Computed values

Au2AgIn2Sn (P-4m2, no. 115), biaxial ε_∥ = -0.75%, (001) plane; HSE12s; computed bandgap energy 0.00 eV
AcAgOSe (P4/nmm, no. 129), biaxial ε_∥ = +1%, (110) plane; r2SCAN+D3(BJ); average volume per atom 21.2 A^3/atom
Cd2Mg2SeTe3 (P3m1); r²SCAN (remark: without LO-TO splitting); highest phonon wavenumber at q = 0 (without LO–TO splitting) 274 cm-1
ZrVSn (P4/nmm, no. 129); PBEsol+DMFT; maximum long-time d-shell magnetic moment in the paramagnetic phase 0.334 μ_B; largest equal-time local magnetic moment of any d shell 1.970 μ_B; quasiparticle mass enhancement 1/Z 1.310
CoC2N2S2 (C2/m), at 2 GPa; r2SCAN+rVV10+SOC; computed bandgap energy 0.67 eV; vs observed: CoC2N2S2 (C2/m) at ambient pressure: band gap 3.2 eV (powder, diffuse reflectance)
LuSc3N4 (P-43m, no. 215); r²SCAN (remark: without LO-TO splitting); highest phonon wavenumber at q = 0 (without LO–TO splitting) 613 cm-1
WSn3S6Te2 (P3m1), on the lattice of WMo3S6Te2; PBEsol+SOC (remark: doubtful); near-Fermi-level density of states (DOS, window half-width ≈ 0.4 eV) 0.308 states/eV per atom
ZrTa2AlC2 (P63mc, no. 186); MACE-MPA-0 (machine-learned potential); arithmetic mean of the Voigt and Reuss shear moduli 119.9 GPa; Young's modulus (Voigt–Reuss–Hill average) 300.1 GPa; elastic constant C11 372.1 GPa; elastic constant C12 119.0 GPa; elastic constant C13 130.7 GPa; elastic constant C33 312.1 GPa
Ag3Te2 (P4mm, no. 99); r²SCAN; out-of-plane (c-axis) ρλ product 31.69 10⁻¹⁶ Ω m²
La2RhCuC (P4/mmm, no. 123); r2SCAN+D3(BJ)+SOC; average volume per atom 21.4 A^3/atom
TlCdBiCl6 (P312, no. 149); r²SCAN; lowest zone-center optical phonon frequency (negative if imaginary) 25.29 cm-1; ε_∞ (isotropic average) 3.401; mean long-wavelength refractive index 1.844; birefringence (n_e − n_o) -0.079
TaHfMo2P4 (Amm2); PET-OMat-S (machine-learned potential); arithmetic mean of the Voigt and Reuss shear moduli 108.7 GPa; Young's modulus (Voigt–Reuss–Hill average) 272.4 GPa; Poisson's ratio (Voigt–Reuss–Hill average) 0.253; polycrystalline longitudinal elastic wave velocity v_l 6.065 km s⁻¹; v_t (polycrystal) 3.486 km s⁻¹; Debye temperature Θ_D from the average sound velocity 460.6 K